beta-molybdenum diboride
functional: r2SCAN-L
V/N: 9 Å³/atom
experiment: MoB2 (P6/mmm): volume = 8.36 Å³/atom (diffraction)

open-framework silicon (Si24), +2.25% shear strain between [010] and [001]
functional: GFN1-xTB (tight binding)
remark: without LO-TO splitting
highest phonon wavenumber at q = 0 (without LO–TO splitting): 477 cm^-1
experiment: unstrained Si (Fd-3m): highest zone-centre phonon = 520.9 cm⁻¹ (Raman)